Computed values

A neutral Si vacancy in YCuSi [P4/nmm] (24-atom cell, from the pure elements) was studied in HSE06 hybrid DFT (remark: doubtful: it includes the strain energy of another functional's geometry), where its E_form equals 2.96 eV.
The (11-20) surface of Cd3ZnS2Te2 [P3m1] (6.4 Å film) was studied in N12-SX, where its calculated minimum direct energy gap equals 2.658 eV.
A lanthanum atom occupying a strontium lattice site (La_Sr) in Ni4Sb4Sr3 [#121] (1 of 9 replaced) was studied in HSEsol, where its DOS near EF (about ±0.4 eV) equals 0.422 states/eV per atom.
Within MS-PBEl, the (010) Ag2Ba4N surface [#11] (thickness t = 7.7 Å) (remark: doubtful: the cells may differ in a second way, such as a distortion that only some of them made, so their differences needn't come from the stated change) is found to have a DOS near EF (about ±0.2 eV) of 0.724 states/eV per atom.
Within DFT (PBEsol), the (10-10) GeNaSb surface [#186] (thickness t = 3.5 Å) is found to have an E_vac − E_VBM of 4.58 eV.
the (110) AgLa2OP2 surface [#12] (thickness t = 12.1 Å) was studied in HISS+SOC, where its E_vac − E_VBM equals 3.44 eV.
Within r2SCAN meta-GGA, F3InMn [#40] (remark: not the ground state; doubtful) is found to have a harmonic average of the effective mass of holes over crystal directions of 2.854 m_0.
Within HSE06 hybrid DFT, the (110) C2HfTa surface [#129] (thickness t = 6.8 Å) (remark: doubtful) is found to have a WF of 3.41 eV.
Within r2SCAN+rVV10, the (010) surface of NiAsS [Pca21] (11.2 Å film) is found to have a WF of 5.05 eV.
Within PBE0, Ag2FeS4Sn [#42] is found to have a calculated widest gap in the density of states around EF of 2.098 eV, a calculated HOMO-LUMO gap of 2.098 eV and a highest spin magnetic moment among all atomic sites of 3.427 μB.
the (11-20) AgCo2Ru surface [#156] (thickness t = 6.6 Å) was studied in SevenNet-0 (machine-learned potential), where its specific surface energy equals 1.82 J m-2.
Within DFT-LDA, the (10-11) Sc2Se surface [#194] (thickness t = 8.9 Å) is found to have a WF of 3.61 eV.
the (110) AlCoMnPt surface [#216] (thickness t = 6.3 Å) was studied in DFT (PBEsol), where its DOS near EF (about ±0.2 eV) equals 0.793 states/eV per atom and its highest spin magnetic moment among all atomic sites equals 3.628 μB.
A lead atom occupying an antimony lattice site (Pb_Sb) in Sb2VZr6 [#157] (1 of 6 replaced) was studied in PET-OMAD-S (machine-learned potential), where its substitution energy equals 1.33 eV.
Ga2SeTe2 [#9] was studied in HSE06 hybrid DFT, where its calculated band-gap energy equals 2.07 eV. As measured, Ga2SeTe2 (defect zincblende, vacancies without long-range order, F-43m) has a band gap of 1.27 eV (optical transmission and reflectance).
Within r2SCAN+D3(BJ), TiNb2Al9 [Fmmm] is found to have a DOS near EF (about ±0.4 eV) of 0.268 states/eV per atom.